| Formula | Symmetry | Case | Functional | Computed band gap [eV] | lab value |
|---|---|---|---|---|---|
| TiO2 | P42/nmc, no. 137 | on the lattice of HfO2 | DFT (r2SCAN) | 2.18 | unstrained TiO2 (anatase, I41/amd): band gap 3.3 eV |
| CaF2 | Fm-3m | +1% biaxial strain in the (001) plane | HSE06@PBE | 9.07 | unstrained CaF2 (Fm-3m): optical gap 11.2 eV (VUV reflectance) |
| Na4B2O5 | C2/c, no. 15 | +2% biaxial strain in the (100) plane | HSE06@PBE | 5.22 | - |
| GeSiN2O | Cm | -2.25% biaxial strain in the (100) plane | hybrid DFT (HSE06) | 5.54 | - |
| GeTiO4 | Cmmm, no. 65 | on the lattice of GeSiO4 | DFT (LDA) | 1.45 | - |
| Ti3NO3 | R-3m, no. 166 | - | DFT (LDA) | 0.00 | - |
| InYAl2N4 | Cm, no. 8 | - | AM05 | 1.54 | - |
| SnSiO4 | P21 | +0.8% biaxial strain in the (100) plane | DFT-PBE | 2.77 | - |